DFT-PBEsol gives orthorhombic Fe₂Co (Fmmm) (+0.75% biaxial strain in the (010) plane) an average volume per atom of 11 Å³ per atom. MACE-MPA-0 (machine-learned potential) predicts that orthorhombic ZrNiSi₂ (Pmn2₁) (-1.6% biaxial strain in the (001) plane) has an average volume per atom of 14 Å³ per atom. DFT-PBEsol predicts that monoclinic NbTi₃O₈ (C2/m) (-1.2% biaxial strain in the (100) plane) has an average volume per atom of 11 Å³ per atom. DFT-PBE predicts that Hf3NbO8 (P-4m2) has an average volume per atom of 11 Å³ per atom. DFT-PBE gives tetragonal La₄AgHgCu₂Sb₈ (I4̄2m) an average volume per atom of 26 Å³ per atom. DFT-PBE predicts that trigonal ordered Sc₀.₅Al₀.₅N (P3m1) has an average volume per atom of 13 Å³ per atom. DFT-PBE predicts that L10 titanium monoaluminide (-2.4% biaxial strain in the (100) plane) has an average volume per atom of 16 Å³ per atom. DFT-PBE gives orthorhombic CaZn₆O₇ (Imm2) an average volume per atom of 13 Å³ per atom. DFT-PBEsol gives Au (R-3m) an average volume per atom of 17 Å³ per atom. In the lab, Au (Fm-3m) shows a volume of 16.96 Å³/atom (diffraction). DFT-r2SCAN gives SnBi (Cmce) an average volume per atom of 30 Å³ per atom. SevenNet-0+D3(BJ) (machine-learned potential) predicts that orthorhombic Ti₂SiGeO₈ (Imm2) has an average volume per atom of 10 Å³ per atom. DFT-PBE gives tetragonal GeSn₂N₄ (I4̄2d) (at 8 GPa) an average volume per atom of 12 Å³ per atom. DFT (LDA) predicts that tetragonal Mo₃Al₅ (P4/mmm) has an average volume per atom of 14 Å³ per atom. GFN1-xTB (tight binding) predicts that cubic In₃BP₄ (P4̄3m) (at 2 GPa) has an average volume per atom of 22 Å³ per atom. DFT-PBEsol gives Mg5CdO6 (C2/m) an average volume per atom of 10 Å³ per atom. DFT-PBEsol gives monoclinic LuYNi₄Si₄ (C2/m) (-1.5% biaxial strain in the (001) plane) an average volume per atom of 14 Å³ per atom. PET-OMat-S (machine-learned potential) gives monoclinic Ni₄Cd₃Ge₃ (P2/m) (at 5 GPa) an average volume per atom of 15 Å³ per atom. PET-OMat-S (machine-learned potential) gives monoclinic ordered Sn₀.₅Ge₃.₅Pb₃ (C2) an average volume per atom of 33 Å³ per atom. DFT-PBEsol gives tetragonal RbLaSn₂O₆ (P4/mmm) (-0.75% biaxial strain in the (100) plane) an average volume per atom of 13 Å³ per atom. SevenNet-0 (machine-learned potential) gives tetragonal BaSrRuO₄ (I4mm) (-3% biaxial strain in the (001) plane) an average volume per atom of 15 Å³ per atom. DFT-PBEsol gives monoclinic NbWAs₂P₂ (Cm) (-3% uniaxial strain along [001]) an average volume per atom of 16 Å³ per atom. DFT (LDA) gives rhombohedral gallium monophosphide (GaP) (R3̄m) (at 8 GPa) an average volume per atom of 18 Å³ per atom. Experiment gives GaP (F-43m) at ambient pressure a volume of 20.24 Å³/atom (diffraction). rigid-ion Morse (force field) predicts that delafossite ScCuO₂ (R3̄m) (at 3 GPa) has an average volume per atom of 12 Å³ per atom. When ScCuO2 (R-3m) at ambient pressure is measured, the volume is 12.75 Å³/atom (diffraction). DFT-PBEsol gives orthorhombic HfWSi (Ima2) an average volume per atom of 16 Å³ per atom.